Simulation summary

According to PBEsol, FeCo3Ni2 in P3m1 has a density of 9.267 g/cm³, a mean distance to the nearest neighbour of 2.438 Å, a lattice constant a of 2.454 Å, a lattice constant c of 24.05 Å and a mean distance from the Ni site to its 12 nearest neighbours of 2.458 Å.
According to MACE-MPA-0 (machine-learned potential), CoRu in P2/m (remark: without LO-TO splitting) has a top optical phonon of 208 cm⁻¹.
At the PET-MAD-S 1.6 (machine-learned potential) level, ordered WGe0.6Si1.4 in Fmm2 (-1% uniaxial strain along [100]) shows an energy relative to the unstrained cell of 1.851 meV/atom and a uniaxial stress, positive in tension of -4.290 GPa.
At the PBE level, ordered Ba1.5Sr0.5ZrO4 in Amm2 (+3% uniaxial strain along [001]) (remark: doubtful) shows a mean electron mass of 0.53 electron masses.
At the PBEsol level, a sheet of HfSeO (+0.5% biaxial strain in its plane) shows a mean distance to the nearest neighbour of 2.298 Å, a height between the outermost atoms of 2.520 Å, a shortest distance from Hf to its first shell of neighbours of 2.132 Å and a longest distance from Hf to its first shell of neighbours of 2.132 Å.
According to PBEsol, ordered In0.2Ga0.4Al0.4N in R3m (-1.5% uniaxial strain along [1-100]) has a lattice constant a of 3.177 Å, a lattice constant c of 39.75 Å, a density of 5.368 g/cm³, a mean distance to the nearest neighbour of 1.927 Å, a shortest distance from Al to its first shell of neighbours of 1.861 Å and a longest distance from Al to its first shell of neighbours of 1.939 Å.
According to PBE, Na3Ag2F5 in Immm (+2% uniaxial strain along [001], other dimensions held) has an energy relative to the unstrained cell of 0.970 meV/atom and a uniaxial stress, positive in tension of 1.395 GPa.
At the PBEsol level, ordered Ga0.5Al0.5BN2 in P3m1 (at 2 GPa) shows a calculated band gap of 0.00 eV.
At the r2SCAN+rVV10 level, NaGaSeTe in P63mc (on the lattice of InGaSeTe) shows a density of states within about 0.2 eV of the Fermi level of 0.962 states/eV per atom.
At the CHGNet 0.3.0 (machine-learned potential) level, wolframite-type NiWO4 (+2.4% uniaxial strain along [100]) shows a volume of 11.3 Å³ per atom. When unstrained NiWO4 (P2/c) is measured, the volume is 10.65 Å³/atom (diffraction).
According to PBEsol, VSiC2 in P3m1 (on the lattice of NbSiC2) (remark: doubtful) has a spin polarisation near the Fermi level of 16.83 % and a largest spin moment on one atom of 0.576 μB.
According to revPBE, InScN2 in P3m1 (at 6 GPa) has a calculated smallest direct gap of 1.599 eV.
At the LDA level, Cs2LiGaH4F2 in C2/m (-1% uniaxial strain along [001]) shows a volume of 14.5 Å³ per atom.
At the PBE level, stannite Cu2ZnSnSe4 (+4.5% biaxial strain in the (001) plane) shows a volume of 24.6 Å³ per atom. In experiments on unstrained Cu2ZnSnSe4 (I-42m), the volume is 22.93 Å³/atom (diffraction).
According to PBEsol, NaLaAu4O8 in I-4 has a hole mass (harmonic mean over directions) of 3.784 m_e.
At the GW (G₀W₀@PBE) level, defect chalcopyrite HgGa2S4 in I-4 shows a calculated smallest direct gap of 2.686 eV. Experiment gives it a smallest direct gap of 2.85 eV (single crystal, 300 K, approximate, onset of direct transitions, Schottky barrier photosensitivity spectrum).